Calculated properties

We ran HSE06 on the (111) surface of Mg2C (space group Fm-3m) (18.8 Å film) and found that its ionization energy is 3.26 eV.
When the (001) surface of TiO2 (space group Pnma) (18.1 Å film) is calculated with r²SCAN, the ionization energy is 6.89 eV. In the lab, TiO2 (P42/mnm) shows an ionisation energy of 7.36 eV (single crystal, (001) face, photoelectron spectroscopy).
When InBi$_{2}$O$_{4}$F (0 1 0) (space group C2/m) (8.5 Å film) is calculated with r²SCAN, the ionization energy is 5.73 eV.
When a sheet of SnPdSe$_{4}$ (space group C2/m) (4 layers) is calculated with LDA, the ionization energy is 5.56 eV.
When Ag$_{2}$NaCl$_{3}$ (1 0 0) (space group I4/mmm) (3.9 Å film) is calculated with r²SCAN+D4, the ionization energy is 6.17 eV.
We ran HSE06 on AlGa$_{2}$BAs$_{4}$ (11$\bar{2}$0) (space group R3m) (3.9 Å film) and found that its ionization energy is 5.88 eV.
We ran SCAN+rVV10 on calcium hexafluorotitanate (1 0 0) (space group C2/m) (12.3 Å film) and found that its ionization energy is 9.70 eV.
When the (010) surface of LiSrAs (space group Pnma) (11.2 Å film) is calculated with LDA, the ionization energy is 3.26 eV.
We ran r²SCAN on TlErSe$_{2}$ (11$\bar{2}$0) (space group R$\bar{3}$m) (4.1 Å film) and found that its ionization energy is 5.69 eV.
We ran HSE06 on AgPS (1 0 0) (space group Pnma) (17.7 Å film) and found that its ionization energy is 4.97 eV.
When the (100) surface of InAsO4 (space group I41/amd) (10.3 Å film) is calculated with PBEsol, the ionization energy is 7.86 eV.
When ordered Cd$_{0.2}$Zn$_{0.8}$S (1 0 0) (space group Imm2) (7.7 Å film) is calculated with HSEsol, the ionization energy is 6.75 eV.
When a (010) film of CaO$_{3}$ (about 9 Å thick) is calculated with HSE12s, the ionization energy is 6.55 eV.
When UCaBa$_{2}$O$_{6}$ (0 1 0) (space group P2$_{1}$/c) (9.1 Å film) is calculated with PBEsol, the ionization energy is 4.78 eV.
When the (001) surface of WTiO4 (space group P21) (5.1 Å film) is calculated with HISS+SOC, the ionization energy is 7.42 eV.
When ordered K$_{0.5}$Li$_{0.5}$CuCl$_{2}$ (0 0 1) (space group I222) (12.0 Å film) is calculated with rev-vdW-DF2 (remark: doubtful: the result may owe much to the strain of another method's geometry), the ionization energy is 5.51 eV.
When a (001) film of silver(I) chloride (about 8 Å thick, with Rb for the outermost Ag) is calculated with LDA (remark: doubtful: the pseudopotential, basis or grid may have caused an error), the ionization energy is 0.61 eV.
When ordered In$_{0.5}$Al$_{0.5}$P$_{0.5}$Sb$_{0.5}$ (0 1 0) (space group Cc) (17.0 Å film) is calculated with r²SCAN, the ionization energy is 5.16 eV.
When Bi$_{2}$CuCs$_{5}$ (11$\bar{2}$0) (space group R$\bar{3}$m) (16.1 Å film) is calculated with r²SCAN+rVV10, the ionization energy is 2.20 eV.
We ran HSEsol on the (11-20) surface of MgCu2Se2 (space group R-3m) (15.7 Å film) and found that its ionization energy is 5.54 eV.
When ZnHg$_{2}$Te$_{3}$ (1 0 0) (space group I$\bar{4}$m2) (11.2 Å film) is calculated with HSE06, the ionization energy is 5.35 eV.
When Co$_{2}$CuSrF$_{8}$ (0 1 0) (space group Cmmm) (3.6 Å film) is calculated with HISS, the ionization energy is 7.37 eV.
When HgCd$_{2}$Te$_{3}$ (1 0 0) (space group Pmn2$_{1}$) (9.2 Å film) is calculated with r²SCAN+rVV10, the ionization energy is 5.39 eV.
When PdRb$_{2}$H$_{4}$ (1 0 0) (space group P4$_{2}$/mnm) (11.6 Å film) is calculated with HSE06, the ionization energy is 5.17 eV.